* GeSn6C in R3m, at 8 GPa: r²SCAN lattice constant a 4.121 Å, lattice constant c 42.32 Å, density 6.378 g/cm³, mean distance to the nearest neighbour 2.493 Å, shortest distance from C to its first shell of neighbours 2.134 Å, longest distance from C to its first shell of neighbours 2.134 Å
* Cs2AgBiBr6 double perovskite: PBEsol lattice constant a 11.19 Å, density 5.038 g/cm³, mean distance to the nearest neighbour 3.002 Å, shortest distance from Ag to its first shell of neighbours 2.752 Å, longest distance from Ag to its first shell of neighbours 2.752 Å [observed: a = 11.278 Å (cubic double perovskite, 300 K, neutron powder diffraction)]
* Ru6CuRhAl16 in C2/m, +3% biaxial strain in the (001) plane: r²SCAN lattice constant a 10.20 Å, lattice constant b 8.661 Å, lattice constant c 8.802 Å, density 5.861 g/cm³, mean distance to the nearest neighbour 2.578 Å, shortest distance from Cu to its first shell of neighbours 2.578 Å
* orthorhombic perovskite SrMoO3 in Imma, -0.8% biaxial strain in the (001) plane: r²SCAN lattice constant a 5.570 Å, lattice constant b 7.877 Å, lattice constant c 5.660 Å, density 6.194 g/cm³, mean distance to the nearest neighbour 2.125 Å, longest distance from Sr to its first shell of neighbours 2.955 Å [observed: unstrained SrMoO3 (perovskite, Pm-3m): density = 6.12 g/cm³ (from unit-cell volume)]
* Y2RuZnC in P4/mmm: r²SCAN lattice constant a 4.952 Å, lattice constant c 3.870 Å, density 6.234 g/cm³, mean distance to the nearest neighbour 2.393 Å, shortest distance from C to its first shell of neighbours 1.935 Å, longest distance from C to its first shell of neighbours 1.935 Å
* Al3BNP3 in Cm, -2% biaxial strain in the (010) plane: r²SCAN lattice constant a 11.45 Å, lattice constant b 3.547 Å, lattice constant c 6.048 Å, density 2.721 g/cm³, mean distance to the nearest neighbour 1.968 Å, shortest distance from B to its first shell of neighbours 1.595 Å
* Ga2Al4P3Sb3 in P-4m2, P-4m2 order with 22% unlike pairs: HSE06 lattice constant a 4.102 Å, lattice constant c 17.48 Å, density 3.982 g/cm³, mean distance to the nearest neighbour 2.472 Å
* NiPtBi3 in P21/m, +1.5% uniaxial strain along [001]: r²SCAN lattice constant a 7.573 Å, lattice constant b 4.041 Å, lattice constant c 7.751 Å, density 12.40 g/cm³, mean distance to the nearest neighbour 2.734 Å, shortest distance from Ni to its first shell of neighbours 2.574 Å